Calculated properties

We ran LDA on ordered InSb0.75P0.25 (space group P-43m) (ε_[110] = +0.75%, uniaxial) and found that its theoretical energy band gap is 0.00 eV. We ran LDA on 2H-CuGaO2 (space group P63/mmc) and found that its theoretical energy band gap is 0.76 eV. Measurements on CuGaO2 (Pna21) find an optical gap of 1.47 eV (at an unstated temperature, by diffuse reflectance, on a powder). We ran PBEsol on silica (SiO2) (space group P3121) (at a pressure of 9 GPa) and found that its volume per atom is 10.8 Å3/atom. In experiments on SiO2 (P3221) at ambient pressure, the volume is 12.56 Å³/atom (diffraction). We ran LDA on Ca2SbTaO6 (space group I4/m) and found that its formation energy per atom is -2.82 eV atom⁻¹. When the tin strontium titanium oxide SnSrTi2O6 (space group P4mm) is calculated with revPBE (remark: doubtful), the CBM effective mass is 0.73 m₀. When HfMoN2 (space group P-6m2) (+1.5% biaxial strain in the (11-20) plane, other dimensions held) is calculated with r²SCAN+rVV10, the density of states within about 0.2 eV of the Fermi energy is 0.568 states/eV per atom. We ran PBE on the strontium titanium tin oxide Sr2TiSnO6 (space group P4/mmm) (at a pressure of 8 GPa) and found that its theoretical min. direct gap is 2.451 eV. When tungsten ditelluride (WTe2) (space group R3m) is calculated with GW (G₀W₀@PBE), the theoretical min. direct gap is 1.328 eV. We ran r²SCAN on L21 Ni2MnGa and found that its net spin moment is 1.19 μ_B/atom. Experiment gives it a saturation moment per atom of 1.04 μB. When B3 aluminum phosphide ((001) in-plane biaxial strain of +2.25%, no out-of-plane cell relaxation) is calculated with GFN1-xTB (tight binding), the lowest optical phonon frequency at Γ (imaginary shown as negative) is 339.4 cm^-1. When disilicon dinitride oxide (Si2N2O) (space group Cmc21) ((001) biaxial strain, ε = -0.8%) is calculated with PET-MAD-S 1.6 (machine-learned potential), the strain-induced change in total energy is 1.567 meV/atom and the mean in-plane stress σ∥ (positive = tensile) is -2.580 GPa. We ran vdW-DF-C09 on intermetallic NiCoAl (space group F-43m) ((001) biaxial strain, ε = -2.25%) and found that its density of states within about 0.2 eV of the Fermi energy is 1.556 states/eV per atom, its average Fermi velocity is 1.636 10⁵ m/s, its spin polarization near the Fermi level is -65.54 % and its maximum local spin moment is 0.660 Bohr magnetons.